crystal & symmetry & system & functional & remark & result & experiment \\
\hline
hafnium zirconium vanadium nitride HfZr4VN6 & Pm & - & MACE-MPA-0 (machine-learned potential) & - & shear modulus (Hill average) 120.4 GPa; Young's modulus (Hill average) 308.3 GPa & - \\
potassium sodium nickel fluoride KNaNiF4 & Fmm2 & at a pressure of 2.5 GPa & DFT-PBE & - & lattice constant a 5.597 Å; lattice constant b 5.597 Å; lattice constant c 12.40 Å; density 3.366 g/cm³; mean distance to the nearest neighbour 2.106 Å; shortest distance from Ni to its first shell of neighbours 1.966 Å & - \\
intermetallic Au3CdSn & P3m1 & - & AM05 & - & density of states within about 0.2 eV of the Fermi level 0.288 states/eV per atom & - \\
strontium calcium bismuth oxide Sr2Ca2Bi2O & Imm2 & - & DFT-r2SCAN & - & volume 29 Å³ per atom & - \\
Ga8Se5S3 & P3m1 & -4.5% biaxial strain in the (0001) plane & HSE06@PBE & - & calculated band gap 2.2 eV & - \\
BVO4 & I-4 & at a pressure of 2 GPa & DFT-r2SCAN & - & volume 13 Å³ per atom & - \\
lanthanum hafnium tantalum oxide LaHf2TaO8 & I-4 & - & DFT-r2SCAN & doubtful & mean electron mass 2.19 electron masses & - \\
Cr2VWMn4 & R-3m & - & DFT-r2SCAN & - & density of states within about 0.2 eV of the Fermi level 1.184 states/eV per atom & - \\
matlockite PbFCl & - & under biaxial strain of +1.5% in the (001) plane & DFT-PBE & - & hole mass (harmonic mean over directions) 1.506 m_e; energy relative to the unstrained cell 1.540 meV/atom; mean in-plane stress, positive in tension 0.869 GPa & - \\
Ge3N4 & P31c & - & DFT-PBEsol & - & shear modulus (Hill average) 90.27 GPa; Young's modulus (Hill average) 230.9 GPa; elastic constant C11 298.3 GPa; elastic constant C12 118.0 GPa; elastic constant C13 103.4 GPa & Ge3N4 (γ, spinel, Fd-3m): shear modulus = 141 GPa (nanoindentation) \\
barium scandium indium silicide BaScInSi2 & Cmmm & under biaxial strain of -2.4% in the (001) plane & DFT-PBE & - & volume 25 Å³ per atom & - \\
ordered Ga0.5Al1.5O3 & R-3 & uniaxial [11-20] strain of +2% & DFT-PBE & - & calculated smallest direct gap 4.451 eV & Ga0.5Al1.5O3 (alloy, R-3c): band gap = 7.88 eV (film, XPS energy-loss onset) \\
PbMgGe2N4 & Cm & - & MACE-MPA-0 (machine-learned potential) & - & energy of formation -0.1 eV per atom & - \\
α-GeTe & R3m & - & WC & - & calculated band gap 0.5 eV & optical gap = 0.8 eV (crystalline, approximate absorption edge, probably Burstein-shifted above the true gap) \\
SiGe2N4 & P21/m & under biaxial strain of +2% in the (010) plane & DFT (LDA) & doubtful & hole mass (harmonic mean over directions) 6.775 m_e & - \\
Hf3Nb5C2N6 & Amm2 & +1% biaxial strain in the (001) plane & DFT-PBE & doubtful & energy relative to the unstrained cell 3.708 meV/atom & - \\